DFT results

monoclinic Ge<sub>2</sub>Sb<sub>2</sub>S<sub>5</sub> (space group Cm, no. 8)
functional: r2SCAN
theoretical VBM–CBM gap: 0.23 eV

hexagonal ordered Ge<sub>0.5</sub>Si<sub>0.5</sub>C (space group P-6m2, no. 187)
functional: rev-vdW-DF2
theoretical VBM–CBM gap: 1.43 eV

B2 TiOs (space group Pm-3m, no. 221)
functional: r2SCAN
remark: doubtful
average Fermi velocity: 6.476 10⁵ m/s

YNi2B2C (space group I4/mmm), +1.5% biaxial strain in the (110) plane
functional: PBEsol
volume: 10.8 A^3/atom

trigonal SnZrReSe<sub>6</sub> (space group P3m1, no. 156)
functional: rSCAN
DOS near E<sub>F</sub> (about ±0.2 eV): 0.216 states/eV per atom
spin polarization ratio near the Fermi energy: 7.18 %
largest local magnetic moment (spin contribution): 2.192 Bohr magnetons

SnPtSe4, sheet
functional: PBE
E<sub>vac</sub> − E<sub>CBM</sub>: 4.58 eV

wurtzite ZnO (space group P63mc), -0.5% uniaxial strain along [11-20]
functional: PBE
volume: 12.3 A^3/atom
lab value: unstrained ZnO (P63mc): volume 11.90 Å³/atom (293 K, diffraction)

hexagonal H<sub>4</sub>NF
functional: r²SCAN+D4
theoretical VBM–CBM gap: 6.58 eV

21R-SiC (space group R3m), +1.5% uniaxial strain along [1-100], other dimensions held
functional: PBEsol
theoretical direct band gap: 2.791 eV
lab value: unstrained SiC (cubic, F-43m): smallest direct gap 6.0 eV (300 K)

cubic lead titanate (space group Pm-3m, no. 221)
functional: PBEsol
volume: 12.0 A^3/atom
lab value: PbTiO3 (P4mm): volume 12.63 Å³/atom (diffraction)

Ta3AlC2 (space group P63/mmc)
functional: r2SCAN
ΔH<sub>f</sub>: -0.67 eV/atom

hexagonal LaH<sub>2</sub>Cl (space group P6/mmm, no. 191)
functional: PET-OMAD-S (machine-learned potential)
remark: without LO-TO splitting
maximum zone-center phonon frequency (no LO-TO splitting): 1045 cm⁻¹

tetragonal CoNi<sub>3</sub>Al<sub>4</sub> (space group P4/mmm, no. 123), +0.75% isotropic strain within the (001) plane
functional: PET-OMat-S (machine-learned potential)
E(ε) − E(0): 0.601 meV atom⁻¹
average in-plane stress (σ<sub>xx</sub> + σ<sub>yy</sub>)/2 (tensile > 0): 1.089 GPa

monoclinic ordered In<sub>0.5</sub>Ga<sub>0.25</sub>Al<sub>0.25</sub>As (space group Pm, no. 6), -3% isotropic strain within the (100) plane
functional: HSE06
theoretical direct band gap: 0.714 eV

trigonal AgAuCuSn (space group P3m1, no. 156)
functional: AM05
DOS near E<sub>F</sub> (about ±0.2 eV): 0.342 states/eV per atom

orthorhombic ZnCdSb<sub>2</sub>O<sub>7</sub> (space group Imma, no. 74)
functional: r2SCAN
volume: 12.0 A^3/atom

monoclinic WMo<sub>2</sub> (space group C2/m, no. 12), -2% isotropic strain within the (001) plane
functional: PBE
DOS near E<sub>F</sub> (about ±0.2 eV): 0.541 states/eV per atom

rhombohedral InGaO<sub>3</sub> (space group R-3, no. 148), +0.8% isotropic strain within the (0001) plane
functional: HSE06@PBE
theoretical VBM–CBM gap: 3.17 eV
lab value: unstrained InGaO3 (β-Ga2O3 type, C2/m): band gap 3.3 eV (approximate)

tetragonal ordered Cd<sub>0.5</sub>Zn<sub>0.5</sub>Te (space group P-4m2, no. 115), +1.2% isotropic strain within the (110) plane
functional: bond-order (force field)
E(ε) − E(0): 1.868 meV atom⁻¹
average in-plane stress (σ<sub>xx</sub> + σ<sub>yy</sub>)/2 (tensile > 0): 0.804 GPa

α-cobalt sulfate, +1.2% isotropic strain within the (100) plane
functional: r2SCAN
largest local magnetic moment (spin contribution): 2.734 Bohr magnetons
E(ε) − E(0): 0.766 meV atom⁻¹
average in-plane stress (σ<sub>xx</sub> + σ<sub>yy</sub>)/2 (tensile > 0): 1.384 GPa
lab value: unstrained CoSO4 (CrVO4 type, Cmcm): ordered moment 3.3 μB (for Co)

tetragonal LaAlSi (space group I4<sub>1</sub>md, no. 109), +1% isotropic strain within the (001) plane
functional: PBE
E(ε) − E(0): 1.905 meV atom⁻¹
average in-plane stress (σ<sub>xx</sub> + σ<sub>yy</sub>)/2 (tensile > 0): 1.380 GPa

tetragonal WO<sub>2</sub>Cl (space group P4/mmm, no. 123)
functional: PW91
volume: 17.8 A^3/atom

Mg3CdZn2Te6 (space group P3m1)
functional: PBEsol
electron band mass: 0.11 m0

α-berlinite (aluminum phosphate), -2% isotropic strain within the (0001) plane
functional: PBE
remark: doubtful
hole effective mass m<sub>h</sub>* harmonically averaged over directions: 4.139 m0

Ba2CaMoO6 (space group Fm-3m)
functional: PET-OMat-S (machine-learned potential)
volume: 15.2 A^3/atom
lab value: volume 14.71 Å³/atom (diffraction)

tetragonal SnSi<sub>2</sub>C<sub>3</sub> (space group I-4m2, no. 119), -1.2% isotropic strain within the (001) plane
functional: SCAN
theoretical direct band gap: 2.064 eV

monoclinic Tl2ZnTiS4 (thallium zinc titanium sulfide) (space group C2/m, #12), applied [100]–[010] shear of +3%
functional: PBE
hole effective mass m<sub>h</sub>* harmonically averaged over directions: 0.552 m0
E(ε) − E(0): 1.364 meV atom⁻¹
τ<sub>shear</sub>: 0.654 GPa

trigonal Mg<sub>3</sub>SSe<sub>2</sub> (space group P3m1, no. 156), [11-20] axis strained uniaxially by -1.5%
functional: PBE
ε(0): 7.1

monoclinic In<sub>2</sub>GaAl<sub>3</sub>P<sub>6</sub> (space group Cm, no. 8)
functional: GFN1-xTB (tight binding)
volume: 23.0 A^3/atom

monoclinic Ti<sub>5</sub>C<sub>2</sub>N<sub>3</sub> (space group C2/m, no. 12)
functional: PET-OMat-S (machine-learned potential)
compression modulus: 248 GPa

tetragonal ordered Sn<sub>0.5</sub>Ge<sub>0.25</sub>Si<sub>0.25</sub> (space group P-4m2, no. 115)
functional: PET-MAD-S 1.6 (machine-learned potential)
frequency of the lowest Γ-point optical mode (negative values denote imaginary frequencies): 54.94 cm⁻¹

orthorhombic ordered LiCl<sub>0.75</sub>Br<sub>0.25</sub> (space group Cmmm, no. 65), [100] axis strained uniaxially by -3%
functional: revPBE
E(ε) − E(0): 2.526 meV atom⁻¹
longitudinal stress in uniaxial tension (+) or compression (−): -1.415 GPa